DFT results

- Fe2Co3Ni3 [P4mm], Pt on the Co site (Pt_Co) (next to 4 Co, 4 Fe and 4 Ni), with 8.33% platinum: DFT-PBEsol density of states within about 0.4 eV of the Fermi level 0.907 states/eV per atom, spin polarisation near the Fermi level -42.43 %, net spin moment of the cell 46.09 μB, largest spin moment on one atom 2.680 μB
- Ga2AsI [Cm]: PBEsol+D3(BJ) density of states within about 0.4 eV of the Fermi level 0.160 states/eV per atom
- MgCd4ZnSe6 [Cm], neutral Mg self-interstitial (Mg_i), cell size N_atoms = 36: WC computed widest gap near the Fermi level 0.553 eV, computed gap between filled and empty levels 0.553 eV
- PbWS4 (001) [I41/a], t_film = 15.5 Å: PET-MAD-S 1.6 (machine-learned potential) surface energy 0.12 J/m2
- HfPtS4 [P2/m], sheet, layer count 2: PET-MAD-S 1.6+D3(BJ) (machine-learned potential) cleavage energy 0.39 J/m2
- ordered ZrS0.5SeTe0.5 [P3m1]: r²SCAN+SOC density of states within about 0.4 eV of the Fermi level 0.329 states/eV per atom
- KInSe2 [I-42d]: DFT-PBEsol highest zone-centre vibration of the computed cell 222.0 cm⁻¹
- rock salt ZrN (001), t_film = 4.6 Å: WC density of states within about 0.2 eV of the Fermi level 0.485 states/eV per atom
- ZnCd2Mn3Te6 [P312]: SevenNet-l3i5 (machine-learned potential) (remark: not the ground state) volume 26.0 Å³/atom
- BiSeI (010) [Pnma], t_film = 6.3 Å: HSEsol computed band gap 2.10 eV; vs measured: bulk BiSeI (Pnma): band gap 1.29 eV (powder, diffuse reflectance)
- ordered Mg0.5Zn0.5Se (11-20) [R3m], t_film = 6.1 Å: PBE0@PBE ionization energy 6.88 eV
- Cs2NaTaS4 [Fddd]: HSE06@PBE computed band gap 3.95 eV
- CsI (001) [Fm-3m], t_film = 11.5 Å: DFT-r2SCAN electron affinity 1.06 eV; vs measured: CsI (Pm-3m): electron affinity 0.1 eV
- NaReO4 [C2/c], neutral missing Na atom (v_Na), cell size N_atoms = 24: DFT-r2SCAN mean outward shift of the defect site's first shell of neighbours 0.065 Å, largest shift of a host atom 0.117 Å
- Si3GeSn2 [P3m1], neutral missing Si atom (v_Si) (next to 3 Ge and 1 Si), relative to the pure elements, supercell of 24 atoms: PBE+D3 (remark: doubtful: it includes the strain energy of another functional's geometry) formation energy 1.29 eV
- wurtzite AlN (10-10) [P63mc], t_film = 16.2 Å: HSE06@PBE electron affinity 2.58 eV; vs measured: AlN (P63mc): electron affinity 1.9 eV
- ordered Ge0.25Si0.75O2 [Immm], Sb on the Ge site (Sb_Ge), 1 out of 4: r²SCAN+D3(BJ) net spin moment of the cell 0.994 μB, largest spin moment on one atom 0.331 μB
- KRbSn2O3 [R-3m]: revPBE mean electron effective mass 0.34 m_e
- YMnAs2 [P4/nmm], (100) surface, 7.7 Å film: DFT-PBE work function 3.83 eV
- Sc9AlIn2N12 [C2/m]: PET-OMat-S+D3(BJ) (machine-learned potential) shear modulus (Hill average) 137.4 GPa, Young's modulus (Hill average) 337.6 GPa, highest zone-centre vibration of the computed cell 664.9 cm⁻¹, energy of mixing from Sc3InN4 and Sc3AlN4 in the R-3m structure 11.28 meV/atom
- CrMoCN [P-6m2], neutral C antisite on the N site (C_N), relative to the pure elements, supercell of 32 atoms: DFT-r2SCAN formation energy 0.91 eV
- Ru3Pt [Imm2]: DFT-r2SCAN density of states within about 0.4 eV of the Fermi level 1.062 states/eV per atom
- ordered Mg0.5Zn0.5O (010) [Cm], t_film = 8.3 Å: optB88-vdW electron affinity 3.52 eV
- Ca3SSe2 [P-6m2]: DFT-PBE formation energy -1.98 eV/atom
- YScO3 [P3m1]: MS2 (remark: doubtful: it includes the strain energy of another functional's geometry) formation energy -3.66 eV/atom
- Na2AuSn [F-43m], neutral Au antisite on the Na site (Au_Na) (next to 4 Na and 4 Sn), cell size N_atoms = 32: WC density of states within about 0.4 eV of the Fermi level 0.309 states/eV per atom
- thortveitite-type Cd2As2O7 (110) [C2/m], t_film = 16.7 Å: PBE0@PBE ionization energy 8.97 eV
- Sc2InAl3N6 (10-10) [P31m], t_film = 4.9 Å: DFT (LDA) electron affinity 2.97 eV
- greenockite (CdS), neutral missing S atom (v_S), -1.6% biaxial (0001) strain, 36-atom supercell, Cd-rich conditions: DFT-PBE formation energy 1.19 eV
- Rb2SiBrI5 [I4mm]: CHGNet 0.3.0 (machine-learned potential) volume 40.8 Å³/atom
- ordered Cs0.25K0.25Rb0.5I0.5Br0.5 [I-4m2]: PBEsol+D3(BJ) formation energy -1.89 eV/atom
- ordered WSe0.25S1.75 [Cm]: r²SCAN+D3(BJ) computed widest gap near the Fermi level 1.109 eV, computed gap between filled and empty levels 1.109 eV